First-principles data

- Al2 Cu1 Ni2 Ru1 Ti2 [No. 99], (1,1) superlattice: WC mean density of states in a window of roughly ±0.4 eV centred on EF 0.610 states/eV per atom, spin polarization near EF 6.04 %, largest local spin magnetic moment μ_spin 0.264 μ_B
- Br1 C1 Ga1, two-dimensional crystal: PBE+D3(BJ) lattice parameter along the a axis 3.412 Å, average nearest-neighbor distance 2.074 Å, vertical height h between the lowest and highest atoms 6.934 Å
- Ba2AsPBr2 [P1], 1 + 1 superlattice: r2SCAN (remark: doubtful: the gap is so narrow that the bands may be inverted) me* 0.21 m₀
- ordered Hf0.5Ti0.5SeTe0.5S0.5 [No. 156], (1,1) superlattice: PBE+D3(BJ) ΔEf -1.21 eV/atom
- RbSnBr3 (rubidium tin tribromide) [No. 221]: PBE crystallographic density Dx 3.674 g/cm³, average nearest-neighbor distance 3.170 Å, lattice parameter along the a axis 5.854 Å, average distance d_avg from Rb to the 12 nearest atoms 4.140 Å
- Nb2MoWS2Se6 [Pmm2], 1 + 1 superlattice: PBE calculated E_gap 0.00 eV
- ordered Na0.5Li0.5Ta0.5Nb0.5O3 [No. 146], (2,2) superlattice: PBEsol (remark: doubtful: it includes the strain energy of another functional's geometry) ΔEf -2.61 eV/atom
- NbS2 (niobium(IV) sulfide), two-dimensional crystal, double layer, 180° relative rotation, S facing a hollow of the other layer: PBE+D3(BJ) mean density of states in a window of roughly ±0.2 eV centred on EF 0.830 states/eV per atom, interlayer binding energy of the bilayer 0.578 J m-2
- Sb1 Sc1 Se2 Te1, two-dimensional crystal, bilayer, 0° twist, Te atop Sb: PBE+D3(BJ) lattice parameter along the a axis 3.985 Å, average nearest-neighbor distance 2.803 Å, vertical height h between the lowest and highest atoms 16.61 Å, center-to-center interlayer distance 9.824 Å
- Si (elemental silicon): PBEsol volume 20.0 Å3/atom; vs experimental value: volume = 20.02 Å³/atom (298 K, diffraction)
- ordered Na0.5Li0.5Ti2O3 [No. 164], (1,1) superlattice: revPBE (remark: doubtful: it includes the strain energy of another functional's geometry) ΔEf -2.31 eV/atom
- Ru2 Ta1 Ti1 [No. 123]: PBE (remark: doubtful) mean density of states in a window of roughly ±0.4 eV centred on EF 0.763 states/eV per atom
- ordered AgAl0.5In0.5Te2 [No. 82], (1,1) superlattice: PBEsol (remark: doubtful: it includes the strain energy of another functional's geometry) ΔEf -0.24 eV/atom
- ScVSi2 [Pmn21]: PBE volume 15.5 Å3/atom
- Fe1 Hf1 Ni1 [No. 74], (1,1) superlattice: LDA (VWN) mean density of states in a window of roughly ±0.4 eV centred on EF 1.138 states/eV per atom, spin polarization near EF -27.81 %, largest local spin magnetic moment μ_spin 1.399 μ_B
- Pb2Sn2SeSTe2 [P4/mmm], 1 + 1 superlattice: PET-MAD-S 1.6 (machine-learned potential) volume 30.8 Å3/atom
- Al3Ga3P4As2 [Cm], 2 + 2 superlattice: PBEsol directionally averaged hole effective mass (harmonic mean) 0.255 m₀
- S1 Se1 W1, two-dimensional crystal, two monolayers stacked with a 180° twist, sulfur above tungsten: PBE+D3(BJ) interlayer binding energy of the bilayer 0.551 J m-2
- In3NPSb [P3m1]: PET-OMat-S (machine-learned potential) ΔEf 0.13 eV/atom
- CoCl2, sheet, two layers, parallel, Cl over Cl: PBEsol EA 5.70 eV
- ordered Hf0.5Ti0.5O2 [No. 115]: PET-OMAD-S (machine-learned potential) volume 10.3 Å3/atom
- Mo1 Se1 Te1, two-dimensional crystal, bilayer, 0° twist, Se atop Te: PBE+D3(BJ) (remark: doubtful) EA 3.40 eV
- Ba1 Hf1 O6 Pb1 Sn1 [No. 99], (1,1) superlattice: SCAN (remark: doubtful: it includes the strain energy of another functional's geometry) ΔEf -2.66 eV/atom
- VSnS4 [P2/m]: PBE+D3(BJ) mean density of states in a window of roughly ±0.4 eV centred on EF 0.513 states/eV per atom, spin polarization near EF 49.52 %, largest local spin magnetic moment μ_spin 0.789 μ_B
- Hf2S2SeTe [Cm]: LDA mean density of states in a window of roughly ±0.4 eV centred on EF 0.185 states/eV per atom
- ordered Hf0.5Zr0.5STe [No. 6]: PBE+D3(BJ) average distance d_avg from Te to the 3 nearest atoms 2.896 Å
- Ge2Sb2S5, sheet, two layers, parallel, S over Sb: LDA ionization potential (IP) 5.68 eV
- Pb1 Si1 Ti2 [No. 47]: PET-MAD-S 1.6 (machine-learned potential) (remark: doubtful: the cell's symmetry or starting geometry may have kept it from a lower structure) volume 17.9 Å3/atom
- In2Te3, sheet, two layers, parallel, Te over a deeper Te: LDA vacuum work function 5.41 eV
- Ge1 S1 Se1, two-dimensional crystal, 180°-twisted bilayer, Se-on-Se stacking: PBE+D3(BJ) (remark: doubtful) EA 5.98 eV
- Bi1 Ga1 In1 P1 [No. 156]: PET-MAD-S 1.6 (machine-learned potential) polycrystalline shear modulus in the Voigt-Reuss-Hill approximation 17.13 GPa, polycrystalline Young's modulus (Hill) 45.60 GPa, elastic stiffness constant C11 59.89 GPa, elastic stiffness constant C12 32.64 GPa, elastic stiffness constant C13 33.54 GPa, elastic stiffness constant C33 93.20 GPa
- ZrSnGeSiO8 [Pm], 1 + 1 superlattice: r2SCAN me* 0.40 m₀